DFT results

MgO3Ta (Pbcn) by r²SCAN => volume 11.0 A^3/atom
rhombohedral iron(III) fluoride (R-3c) by r2SCAN+U+rVV10 => shear modulus 40 GPa, elastic modulus 85.9 GPa
Ba2ZnSb2 (Ibam) by HSEsol => volume 34.9 A^3/atom; vs experiment: volume 35.37 Å³/atom (200 K, diffraction)
SiSrZr (P4/nmm) by r²SCAN => largest local moment 0.16 μB, net magnetization 0.00 T, magnitude of the spin polarisation P at the Fermi energy 0.00 %, energy of the lowest non-ferromagnetic order relative to the ferromagnetic state -36 meV per magnetic atom
La2ZnNiS6 (P212121) by r2SCAN+rVV10 => ΔHf -1.53 eV/atom
Ca2CoFe2N3 (C2/m) by r²SCAN => largest local moment 2.68 μB, net magnetization 0.00 T, energy of the lowest non-ferromagnetic order relative to the ferromagnetic state -253 meV per magnetic atom
FeReF7 (C2/c) by r2SCAN+U+rVV10 => ΔHf -2.38 eV/atom
ZnGe2P2 (F222) by r2SCAN+rVV10 => ρ_calc 4.46 g/cc, energy relative to competing phases 22 meV per atom, crystal binding energy relative to isolated atoms 3.58 eV/atom